When α-SnO [P4/nmm, No. 129] (+3.6% biaxial strain parallel to (001)) is calculated with DFT (LDA), the calculated smallest direct gap is 1.805 eV. Measurements on unstrained SnO (P4/nmm) find a smallest direct gap of 2.27 eV.
When Nb2O5 (niobium oxide) [Pmmn, No. 59] (+2% uniaxial strain parallel to [001]) is calculated with HSE06@PBE, the calculated smallest direct gap is 5.054 eV. In experiments on unstrained Nb2O5 (orthorhombic, Pbam), the band gap is 3.5 eV.
We ran HSEsol on NaMnAs (sodium manganese arsenide) [P4/nmm, No. 129] and found that its calculated smallest direct gap is 1.836 eV and its largest spin moment on one atom is 4.081 μB. As measured, it has an ordered moment of 4 μB (tetragonal Cu2Sb-type, powder, for Mn, neutron diffraction).
We ran DFT-PBE on NaAg2SbS4 [I-42m, No. 121] and found that its calculated smallest direct gap is 0.727 eV.